Computed values

r²SCAN gives cubic Au2 Bi1 [#227] a mean atomic volume of 21.5 Å³ per atom. Experiment gives it a volume of 20.87 Å³/atom (diffraction).

r²SCAN gives monoclinic Ba2 H10 Mg3 [#12] a mean atomic volume of 12.7 Å³ per atom.

r²SCAN gives CoTeO4 [P21/c] a mean atomic volume of 11.1 Å³ per atom.

r²SCAN+D4 predicts that C2H6S2 [P21/c] has a mean atomic volume of 11.6 Å³ per atom.

r²SCAN gives monoclinic Mg2 O15 V8 [#15] a mean atomic volume of 9.9 Å³ per atom.

r²SCAN gives cubic Ti1 V1 W2 [#225] a mean atomic volume of 15.1 Å³ per atom.

r²SCAN predicts that hexagonal ordered Hf0.75Zr0.25N [#194] has a mean atomic volume of 11.7 Å³ per atom.

r²SCAN predicts that orthorhombic Al1 Ba1 H6 Na1 [#62] has a mean atomic volume of 12.5 Å³ per atom.

r²SCAN gives orthorhombic Al1 Gd3 O6 [#36] a mean atomic volume of 13.6 Å³ per atom.

r²SCAN predicts that cubic Ba2 In1 Nb1 O6 [#225] has a mean atomic volume of 14.3 Å³ per atom.

HSE06 gives orthorhombic Fe1 O4 Sb1 [#65] a mean atomic volume of 11.0 Å³ per atom.

r²SCAN predicts that Ti9C2N4 [P-3c1] has a mean atomic volume of 11.4 Å³ per atom.

r²SCAN+rVV10 gives orthorhombic Ag1 Rb2 Se4 V1 [#70] a mean atomic volume of 30.1 Å³ per atom. When it is measured, the volume is 30.71 Å³/atom (diffraction).

r²SCAN+rVV10 gives AlN [F-43m] a mean atomic volume of 10.4 Å³ per atom. Measurements on AlN (P63mc) find a volume of 10.43 Å³/atom (diffraction).

r²SCAN+D4 predicts that tetragonal O6 P4 S4 [#120] has a mean atomic volume of 19.2 Å³ per atom. In experiments on it, the volume is 19.88 Å³/atom (diffraction).

HSE06 predicts that tetragonal Cu1 O6 Ra2 Se1 [#139] has a mean atomic volume of 13.5 Å³ per atom.